Simulation summary

| crystal | symmetry | case | experiment | method | remark | result |
|---|---|---|---|---|---|---|
| TiWSe4 | P2/m | on the lattice of HfWSe4 | - | revTPSS | - | density of states within about 0.2 eV of the Fermi level 0.657 states/eV per atom |
| Ca4Ni4Al | C2/m | (010)-plane biaxial strain: -0.75% | - | r²SCAN+rVV10 | - | density of states within about 0.2 eV of the Fermi level 0.482 states/eV per atom; energy relative to the unstrained cell 0.765 meV/atom; mean in-plane stress, positive in tension -0.840 GPa |
| PbZn4Te5 | R-3m | - | - | hybrid DFT (HSE06) | doubtful | density of states within about 0.2 eV of the Fermi level 0.166 states/eV per atom |
| CaLuSi2 | Amm2 | - | - | DFT-LDA | - | density of states within about 0.2 eV of the Fermi level 0.522 states/eV per atom; mean Fermi velocity 3.995 10⁵ m/s |
| Co2ZrSi2 | I4/mmm | (100)-plane biaxial strain: -1.5% | - | v2-sregTM | - | density of states within about 0.2 eV of the Fermi level 0.484 states/eV per atom |
| Zr3Ga4 | Immm | - | - | DFT-LDA | - | density of states within about 0.2 eV of the Fermi level 0.462 states/eV per atom |
| Co3Pd2 | P-3m1 | - | - | DFT-LDA | - | density of states within about 0.2 eV of the Fermi level 2.768 states/eV per atom; largest spin moment on one atom 0.000 μB |
| CaMn2P2 | I4/mmm | (001) plane strained biaxially by +1%, remaining dimensions unchanged | unstrained CaMn2P2 (P-3m1): ordered moment = 4.2 μB (single crystal, for Mn, 6 K, single-crystal neutron diffraction) | DFT (r2SCAN) | - | density of states within about 0.2 eV of the Fermi level 0.574 states/eV per atom; spin polarisation near the Fermi level -48.37 %; largest spin moment on one atom 1.463 μB |
| LiVNO | Pmmn | - | - | DFT-LDA | - | density of states within about 0.2 eV of the Fermi level 0.351 states/eV per atom |
| Sc6TeSe | Amm2 | (001)-plane biaxial strain: +3% | - | LAK | doubtful: the average over energy may be far from the value at the Fermi level itself, and can even change the other way | density of states within about 0.2 eV of the Fermi level 1.094 states/eV per atom |
| Ti4C5 | I4/m | - | - | optB88-vdW | - | density of states within about 0.2 eV of the Fermi level 0.372 states/eV per atom |
| TaCu8 | I4/mmm | - | - | DFT (r2SCAN) | - | density of states within about 0.2 eV of the Fermi level 0.358 states/eV per atom |
| Hg3SnZnTe5 | R3m | - | - | MS0 | doubtful | density of states within about 0.2 eV of the Fermi level 0.312 states/eV per atom |
| cubic SrVO3 | Pm-3m | applied [110]–[001] shear of +6.75% | - | rMS-RPBEl | - | density of states within about 0.2 eV of the Fermi level 0.300 states/eV per atom; spin polarisation near the Fermi level 96.25 %; largest spin moment on one atom 1.036 μB; energy relative to the unstrained cell 18.93 meV/atom; shear stress 7.771 GPa |
| V4C2SnPb | P-6m2 | - | - | SCAN+rVV10 | doubtful: the average over energy may be far from the value at the Fermi level itself, and can even change the other way | density of states within about 0.2 eV of the Fermi level 0.571 states/eV per atom |
| MnIr2 | Cmcm | - | - | LDA (VWN) | not the ground state; doubtful | density of states within about 0.2 eV of the Fermi level 0.977 states/eV per atom |
| beta1-Ni3Si | - | - | - | DFT-LDA | - | density of states within about 0.2 eV of the Fermi level 0.547 states/eV per atom; mean Fermi velocity 1.495 10⁵ m/s |
| Lu4ZrAg5 | P4/mmm | applied [001]–[110] shear of +3.6% | - | DFT (PBEsol) | - | density of states within about 0.2 eV of the Fermi level 0.777 states/eV per atom; energy relative to the unstrained cell 3.670 meV/atom; shear stress 1.603 GPa |
| NiGaO3 | P63/mmc | fixed MnGaO3 cell | - | WC | - | density of states within about 0.2 eV of the Fermi level 0.277 states/eV per atom; spin polarisation near the Fermi level 99.68 %; largest spin moment on one atom 0.802 μB |
| Ca2IrO4 | I4/mmm | - | - | r²SCAN+D3(BJ) | doubtful: the cells may be in different spin or electronic states, so their differences needn't come from the stated change | density of states within about 0.2 eV of the Fermi level 0.480 states/eV per atom |
| ScMoFe | Imma | - | - | optPBE-vdW | - | density of states within about 0.2 eV of the Fermi level 0.861 states/eV per atom; spin polarisation near the Fermi level -13.37 %; largest spin moment on one atom 0.911 μB |
| ZrTiSe4 | P2/m | -1% axial strain in the [010] direction | - | vdW-DF3-opt2 | - | density of states within about 0.2 eV of the Fermi level 0.226 states/eV per atom; energy relative to the unstrained cell 0.781 meV/atom; uniaxial stress, positive in tension -1.027 GPa |
| YZnPTe | R-3m | - | - | vdW-DF-C09 | - | density of states within about 0.2 eV of the Fermi level 0.070 states/eV per atom |
| VCrGaC | P63mc | - | - | r²SCAN+rVV10 | - | density of states within about 0.2 eV of the Fermi level 0.684 states/eV per atom |
| Y4As3Bi | Cmmm | - | - | DFT-LDA | - | density of states within about 0.2 eV of the Fermi level 0.127 states/eV per atom |
| BaZnGa2In | I-4m2 | - | - | SOGGA | - | density of states within about 0.2 eV of the Fermi level 0.297 states/eV per atom |
| Sc2Ti3N4 | P-3m1 | (0001)-plane biaxial strain: +2% | - | DFT-LDA | - | density of states within about 0.2 eV of the Fermi level 0.480 states/eV per atom |
| TaCr3Al2C2 | P3m1 | - | - | AM05 | - | density of states within about 0.2 eV of the Fermi level 0.736 states/eV per atom |
| CaMnAl6 | P4/mmm | - | - | PBEsol+SOC | - | density of states within about 0.2 eV of the Fermi level 0.486 states/eV per atom; largest spin moment on one atom 2.290 μB; largest orbital moment on one atom, in size 0.025 μB |
| TiIr2Ge | Fm-3m | - | - | AM05 | - | density of states within about 0.2 eV of the Fermi level 1.673 states/eV per atom; mean Fermi velocity 2.043 10⁵ m/s |
| HfPdAgAl | F-43m | - | - | HISS | - | density of states within about 0.2 eV of the Fermi level 0.278 states/eV per atom; mean Fermi velocity 6.852 10⁵ m/s; shear modulus (Hill average) 34.55 GPa; Young's modulus (Hill average) 96.26 GPa; elastic constant C11 168.2 GPa; elastic constant C12 140.6 GPa |
| Dy6Al2O | Fm-3m | - | - | DFT (PBEsol) | - | density of states within about 0.2 eV of the Fermi level 3.783 states/eV per atom; spin polarisation near the Fermi level -81.43 %; largest spin moment on one atom 4.609 μB |